First-principles data

We ran PBE0 on Ti₂CaSrO₆ (space group Cmcm) (under biaxial strain of +1% in the (001) plane) and found that its calculated minimum direct energy gap is 4.194 eV.
As measured, unstrained SiO2 (P42/mnm) has an optical gap of 8.75 eV (single crystal, 290 K, optical absorption threshold). When α-quartz SiO₂ (under biaxial strain of -1% in the (0001) plane) is calculated with HSE06 hybrid DFT, the calculated minimum direct energy gap is 8.036 eV.
When Al3AsSb2 (space group P3m1) (-1.5% biaxial strain in the (11-20) plane) is calculated with PBE0, the calculated minimum direct energy gap is 1.616 eV.
When half-Heusler SnPtTi is calculated with GW (G0W0@PBE), the calculated minimum direct energy gap is 1.874 eV.
When Sn₂ZrGeSi₂N₈ (space group Pm) is calculated with r2SCAN meta-GGA, the calculated minimum direct energy gap is 1.758 eV.
When Cs2FCl (space group P4/mbm) is calculated with vdW-DF-C09, the calculated minimum direct energy gap is 5.163 eV.
When Mo₂SeTe₃ (space group P3m1) is calculated with GW (G0W0@PBEsol), the calculated minimum direct energy gap is 1.210 eV.
Experiment gives unstrained GaN (2H, P63mc) a band gap of 3.4 eV. We ran GW (G0W0@PBEsol) on wurtzite GaN (space group P63mc) (-1% biaxial strain in the (0001) plane) and found that its calculated minimum direct energy gap is 3.227 eV.
We ran PBE0@PBE on InGaAl2Se6 (space group Pm) (+4.5% shear strain between [001] and [010]) and found that its calculated minimum direct energy gap is 2.461 eV.
In experiments on NaI (Fm-3m), the band gap is 5.9 eV. We ran TPSS on B2 NaI and found that its calculated minimum direct energy gap is 2.963 eV.
We ran r2SCAN+D3(BJ) on PtHfS₂Se₂ (space group P3m1) ([11̄00] axis strained uniaxially by +1%) and found that its calculated minimum direct energy gap is 1.443 eV.
In experiments on unstrained CdTe (zinc blende, F-43m), the band gap is 1.5 eV. When zinc-blende CdTe (space group F-43m) (+1.6% uniaxial strain along [001]) is calculated with GW (G0W0@PBE), the calculated minimum direct energy gap is 1.207 eV.